AlIn₆P₇ [I4̄m2] / DFT (r2SCAN) / a: 4.131 Å / length of lattice vector c: 40.90 Å / calculated density: 4.437 g/cc / mean nearest-neighbor separation: 2.520 Å
Hf5W [P4/mmm] / PET-OMat-S (machine-learned potential) (remark: without LO-TO splitting) / highest optical phonon frequency at Γ: 131 cm⁻¹
TiMoGe [Pmmn] / DFT-PBEsol / lowest optical phonon frequency at Γ (imaginary shown as negative): 104.5 cm⁻¹ / electron-phonon interaction constant lambda: 0.580 / electronic mean free path ℓ at room temperature: 2.905 nm
CdZn7Se2Te6 [Pmm2], -0.8% biaxial strain in the (010) plane / hybrid DFT (HSE06) / computed electronic band gap: 1.91 eV
Ga₃Pd₂La [P6/mmm] / hybrid DFT (HSE06) / cell volume per atom: 18.4 Å^3/atom [observed: volume = 18.29 Å³/atom (diffraction)]
MoVB4 [P6/mmm] / OFR2 / near-Fermi-level density of states (DOS, window half-width ≈ 0.2 eV): 0.403 states/eV per atom
Al₂Ag₂STeSe₂ [C2] / hybrid DFT (HSE06) / computed electronic band gap: 2.32 eV
ordered GaP₀.₂₅Sb₀.₇₅ [Cm], -0.8% (001) biaxial strain / CHGNet 0.3.0 (machine-learned potential) / lowest optical phonon frequency at Γ (imaginary shown as negative): 40.25 cm⁻¹
SnGaAlI₆ [R3], +1% strain along [11̄00], no Poisson relaxation / rVV10 / computed electronic band gap: 1.90 eV
Au₂Pt [I4/mmm] / SCAN / cell volume per atom: 16.3 Å^3/atom
PbSe₂ [Pnnm] / hybrid DFT (HSE06) / cell volume per atom: 32.2 Å^3/atom
InNi₂AgSb [P3m1] / DFT (r2SCAN) / e-ph resistivity at room temperature (I ∥ ab): 9.446 μΩ-cm / phonon contribution to the c-axis resistivity at room temperature: 27.19 μΩ-cm / electron-phonon interaction constant lambda: 0.224 / electronic mean free path ℓ at room temperature: 12.24 nm
Au2In2BiSb [P-4m2] / r2SCAN+SOC / computed electronic band gap: 0.00 eV
B2 VRu [Pm-3m] / PBEsol+DMFT / max. long-lived d moment (PM state): 0.451 μ_B / maximum equal-time d-shell moment: 1.890 μ_B / quasi-particle mass in units of the bare band mass: 1.384
GeSi₅C₆ [R3] / DFT (r2SCAN) / enthalpy of formation: -0.24 eV per atom
Ba4MgTe5 [R-3m] / DFT-PBEsol / enthalpy of formation: -1.56 eV per atom
TlLuSSe [P6̄m2] / DFT (LDA) / enthalpy of formation: -1.41 eV per atom
As₂S₃ [Pnma] / rVV10 / cell volume per atom: 22.7 Å^3/atom [observed: As2S3 (P21/c): volume = 23.38 Å³/atom (diffraction)]
CuAlTe2 [I-42d] / mBEEF / enthalpy of formation: -0.45 eV per atom
ordered La₂Se₂.₅S₀.₅ [Pm] / DD-RSH-CAM / computed electronic band gap: 1.73 eV
Sn₂Cd₂S₃Se [R3m], in the Pb₂Sn₂S₃Se lattice / DFT (r2SCAN) / computed electronic band gap: 0.73 eV
AlRuSr₂O₆ [Fm3̄m] / hybrid DFT (HSE06) (remark: not the ground state) / enthalpy of formation: -2.41 eV per atom
bromellite (BeO), +1% (101̄0) biaxial strain / DFT-PBEsol (remark: without LO-TO splitting) / highest optical phonon frequency at Γ: 862 cm⁻¹ [observed: unstrained BeO (bromellite, P63mc): highest zone-centre phonon = 1097 cm⁻¹ (Raman)]
Al₂Ga₄P₃As₃ [P4̄m2] / rVV10 / directionally averaged hole effective mass (harmonic mean): 0.192 m_0
V₂Hf₂C₃N [Pmmm] / PBEsol+DMFT / max. long-lived d moment (PM state): 0.209 μ_B / maximum equal-time d-shell moment: 1.784 μ_B / quasi-particle mass in units of the bare band mass: 1.259
AlPtTi [P6₃/mmc] / SevenNet-0 (machine-learned potential) / enthalpy of formation: -0.97 eV per atom
Zn₄SSe₂Te [Amm2] / DFT (LDA) / compression modulus: 69 GPa
Ga₂ScN₃ [Imm2], in the ScIn₂N₃ lattice / DD-RSH-CAM / computed E_g^dir: 2.532 eV
Mg2Mn2S3Se [R3m] / DFT (r2SCAN) (remark: not the ground state) / enthalpy of formation: -1.33 eV per atom
Al₃Pt₂Ru [P4/mmm] / DFT (LDA) / cell volume per atom: 13.6 Å^3/atom
ZnCu₂Sr [R3̄m] / DFT (r2SCAN) / electrical resistivity at 300 K: 10.7 μΩ-cm
Zn₂RuY₃ [P4/mmm] / SevenNet-l3i5 (machine-learned potential) / lowest optical phonon frequency at Γ (imaginary shown as negative): 63.44 cm⁻¹